GaAlO3 in R3c / PW91 / theoretical widest DOS gap near the Fermi level EF: 3.544 eV / theoretical gap between the highest occupied and lowest unoccupied levels: 3.544 eV; vs experiment: GaAlO3 (alloy, R-3c): band gap = 6.45 eV (film, XPS energy-loss onset)
In2AlAsSb2 in Cm, Hg substituting for Al, 1 in 5 / SCAN / theoretical widest DOS gap near the Fermi level EF: 0.218 eV / theoretical gap between the highest occupied and lowest unoccupied levels: 0.000 eV
GaAlPAs in Pmm2, neutral Ga vacancy (V_Ga), supercell of 32 atoms / LDA (remark: doubtful: the moment doesn't fit the electron count, so bands are partly filled on this k-mesh) / theoretical widest DOS gap near the Fermi level EF: 0.931 eV / theoretical gap between the highest occupied and lowest unoccupied levels: 0.000 eV
Cd2SSe in P3m1, neutral S vacancy (site 3 of 3), 36-atom cell / HSE06@PBE / theoretical widest DOS gap near the Fermi level EF: 1.674 eV / theoretical gap between the highest occupied and lowest unoccupied levels: 1.674 eV
GeSiO4 in Cmmm, neutral O vacancy (V_O) (next to 1 Ge and 2 Si), +1.6% biaxial strain in the (001) plane ({001} in the parent tetragonal cell), 24-atom supercell / HSE06@PBE / theoretical widest DOS gap near the Fermi level EF: 4.266 eV / theoretical gap between the highest occupied and lowest unoccupied levels: 4.266 eV
ScGa3Al2N6 in P3m1 / LDA / theoretical widest DOS gap near the Fermi level EF: 2.609 eV / theoretical gap between the highest occupied and lowest unoccupied levels: 2.609 eV
W2SSe2Te in P3m1, neutral Te vacancy (V_Te), supercell of 24 atoms / rev-vdW-DF2 / theoretical widest DOS gap near the Fermi level EF: 0.534 eV / theoretical gap between the highest occupied and lowest unoccupied levels: 0.534 eV
PtZrSnSe6, Bi replacing Sn (Bi_Sn) in a sheet, 1 in every 4 substituted / RPBE / theoretical widest DOS gap near the Fermi level EF: 0.853 eV / theoretical gap between the highest occupied and lowest unoccupied levels: 0.000 eV